First-principles data

Crystal	Symmetry	Case	lab value	Method	Remark	Result
B$_{4}$N$_{3}$P	Cm, no. 8	+0.75% (001) biaxial strain	-	PET-OMat-S (machine-learned potential)	-	E$_{strain}$ 1.602 meV per atom; mean in-plane stress (negative in compression) 4.507 GPa
ordered Si$_{0.5}$Ge$_{0.25}$Sn$_{0.25}$	P3m1, no. 156	-3% strain applied along the [11$\bar{2}$0] axis	-	GFN1-xTB (tight binding)	-	atomic volume 24.4 A^3/atom
pyrochlore Bi$_{2}$Os$_{2}$O$_{7}$	-	+1.5% (001) biaxial strain	-	SevenNet-l3i5 (machine-learned potential)	-	E$_{strain}$ 4.134 meV per atom; mean in-plane stress (negative in compression) 3.406 GPa
Ta	Im$\bar{3}$m, no. 229	at a pressure of 8 GPa	Ta (Im-3m) at ambient pressure: band gap = 0 eV (a metal, no gap)	r²SCAN	-	computed energy gap 0.00 eV
Au6SnSb	Pmm2	-	-	rev-vdW-DF2	-	computed energy gap 0.00 eV
hafnium tin oxide (HfSnO$_{4}$)	P$\bar{3}$m1, no. 164	-	-	GGA-PBE	-	m$_{e}$* 0.46 m0
AlB$_{2}$P$_{3}$	P$\bar{6}$m2, no. 187	-	-	PBE+D3(BJ)	-	formation energy from the elements 0.06 eV per atom
indium gallium arsenide (InGa$_{2}$As$_{3}$)	Imm2, no. 44	-	-	GGA-PBE	-	formation energy from the elements -0.30 eV per atom
ordered YGa$_{0.5}$Al$_{1.5}$N$_{3}$	P3m1, no. 156	in the unit cell of Sc$_{2}$GaAl$_{3}$N$_{6}$	-	HSE03	-	computed smallest valence-to-conduction band gap at the same k-point 1.747 eV
orthorhombic BaTiO$_{3}$	-	-2.4% (100) biaxial strain	unstrained BaTiO3 (Amm2): volume = 12.85 Å³/atom (diffraction)	rigid-ion Morse (force field)	doubtful	atomic volume 12.6 A^3/atom
high-temperature clinoenstatite (MgSiO3)	C2/c	+0.5% uniaxial strain along [100]	unstrained MgSiO3 (R-3): highest zone-centre phonon = 802 cm⁻¹ (powder, 293 K, Raman spectroscopy)	GGA-PBE	without LO-TO splitting	highest phonon wavenumber at q = 0 (without LO–TO splitting) 1032 cm^-1
lead zirconium bromide (PbZrBr$_{6}$)	P312, no. 149	-	-	HSE	-	computed smallest valence-to-conduction band gap at the same k-point 3.595 eV